Computed values

Sr3FeSbO7 (I4mm) by r2SCAN+U => rigidity modulus 70 GPa, E-modulus 175 GPa
iron antimonate (FeSbO4) (I4_1md) by r2SCAN+U+rVV10 => rigidity modulus 103 GPa, E-modulus 266 GPa
RaOs2O6 (P-31m) by r²SCAN => rigidity modulus 35 GPa, E-modulus 93 GPa
ZrNb3Mn4Si4 (Pm) by r²SCAN => rigidity modulus 109 GPa, E-modulus 265 GPa
FeRhO3 (R3c) by r2SCAN+U => rigidity modulus 83 GPa, E-modulus 223 GPa
Cd2Mn3O8 (C2/m) by r2SCAN+U => rigidity modulus 57 GPa, E-modulus 153 GPa
K3Mn5Al2TiO16 (P1) by r2SCAN+rVV10 => rigidity modulus 38 GPa, E-modulus 97 GPa
rutile-type iron dioxide by r2SCAN+U => rigidity modulus 68 GPa, E-modulus 177 GPa
Fe2O3 (Cmc21) by r2SCAN+U => rigidity modulus 22 GPa, E-modulus 60 GPa; vs measured: Fe2O3 (R-3c): Young's modulus 228 GPa (298 K); Fe2O3 (hematite, R-3c): shear modulus 95.2 GPa (isotropic polycrystalline average)
MgMnO2 (R-3m) by r²SCAN => rigidity modulus 89 GPa, E-modulus 227 GPa
Hf2Nb3S2 (I4/mmm) by r²SCAN => rigidity modulus 50 GPa, E-modulus 127 GPa
Be26Si3P16 (C222) by r²SCAN => rigidity modulus 79 GPa, E-modulus 186 GPa